compound  symmetry  case  lab value  method  remark  result
indium scandium oxide InScO3  P6_3/mmc, #194  -  -  DFT (PBE)  -  computed band gap 2.58 eV
vanadium titanium silicide VTiSi  F-43m, #216  -  -  DFT-LDA  -  density of states within about 0.2 eV of the Fermi level 1.212 states/eV per atom; mean Fermi velocity 2.851 10⁵ m/s; spin polarisation near the Fermi level -35.75 %; largest spin moment on one atom 1.976 μB
CdNiSi2O6  C2/c  -  -  DFT (PBE)  -  density 4.680 g/cm³; mean distance to the nearest neighbour 1.739 Å; lattice constant a 9.948 Å; lattice constant b 9.068 Å; lattice constant c 5.381 Å; β of the conventional cell 109.1 °
indium gallium sulfide InGaS3  C2/m, #12  -0.5% biaxial strain parallel to (001)  unstrained InGaS3 (P61): band gap = 2.73 eV (imaging spectroscopic ellipsometry)  DFT (PBEsol)  -  computed smallest direct gap 0.823 eV
GeHfO4  P-6m2, #187  -  -  DFT (PBEsol)  doubtful  mean distance to the nearest neighbour 1.796 Å; lattice constant a 6.037 Å; lattice constant c 9.768 Å
Ta4Ge3C  P-43m, #215  -  -  DFT (PBEsol)  -  computed band gap 0.00 eV
Fe-Pt-Pd-Ni compound Fe3Pt3Pd2Ni4  Pmm2, #25  -  -  PET-OMat-S (machine-learned potential)  -  bulk modulus 80 GPa
Fe-Co-Pd compound Fe3Co2Pd  P4/mmm, #123  at the lattice parameters of Fe3Co2Ni  -  DFT (PBE)  -  mean distance to the nearest neighbour 2.436 Å; mean distance from the Pd site to its 14 nearest neighbours 2.706 Å
pyrite-type CdS2  -  +3% strain along the [111] axis, no transverse cell relaxation  -  DFT-LDA  -  computed band gap 0.87 eV
Ti2N2O  Cmc2_1, #36  -  -  DFT (PBE)  -  formation energy -1.84 eV per atom
tantalum tungsten carbide TaWC2  P4/mmm, #123  -  -  PET-OMat-S (machine-learned potential)  -  volume 10.9 Å³ per atom
KAsF6  R-3, #148  -  -  HSE06@PBE  -  computed band gap 8.07 eV
B4N3P  Imm2, #44  -  -  PBE+D4  doubtful  hole mass (harmonic mean over directions) 0.450 m_e
gallium aluminum nitride Ga5AlN6  Cm, #8  -1.2% uniaxial strain parallel to [010]  -  SevenNet-l3i5 (machine-learned potential)  -  energy relative to the unstrained cell 1.376 meV/atom; uniaxial stress, positive in tension -3.198 GPa
cubic PbHfO3  -  pressurized to 3 GPa  -  DFT (PBEsol)  -  mean electron effective mass 0.26 electron masses
lithium vanadium fluoride LiVF3  R-3, #148  -1.5% biaxial strain parallel to (0001)  -  WC  -  computed band gap 2.10 eV
galena (PbS)  -  -  highest zone-centre phonon = 65.04 cm⁻¹ (300 K, zone-centre TO phonon)  PET-OMat-S (machine-learned potential)  without LO-TO splitting  highest zone-center phonon frequency 42 cm⁻¹
TiV2AlC2  P63/mmc  -  -  DFT (PBE)  -  largest spin moment on one atom 0.000 μB
tantalum vanadium nitride TaVN  P4/nmm, #129  -  -  DFT (PBEsol)  -  formation energy -1.00 eV per atom
strontium silver arsenide SrAgAs  P6_3/mmc, #194  -2.4% uniaxial strain parallel to [1-100]  unstrained SrAgAs (P63/mmc): a = 4.529 Å (X-ray diffraction)  DFT-LDA  -  lattice constant a 4.369 Å; lattice constant c 8.230 Å; density 6.497 g/cm³; mean distance to the nearest neighbour 2.761 Å; shortest distance from As to its first shell of neighbours 2.529 Å; longest distance from As to its first shell of neighbours 2.551 Å
LiYPCl  R3m, #160  +2.25% biaxial strain parallel to (0001)  -  HSE06@PBE  -  computed band gap 2.88 eV
nickel oxide NiO  R-3m, #166  strained +3.6% in shear between [1-100] and [0001]  -  rigid-ion Morse (force field)  -  energy relative to the unstrained cell 4.211 meV/atom; shear stress 4.039 GPa
ZrCS  C2/m  -1% biaxial strain in the (001) plane  -  PET-OMat-S (machine-learned potential)  -  volume 14.9 Å³ per atom
ordered Zr0.25Ti0.75Si2  Amm2, #38  -0.8% uniaxial strain parallel to [010]  -  r2SCAN meta-GGA  -  density of states within about 0.4 eV of the Fermi level 0.259 states/eV per atom; energy relative to the unstrained cell 0.746 meV/atom; uniaxial stress, positive in tension -1.882 GPa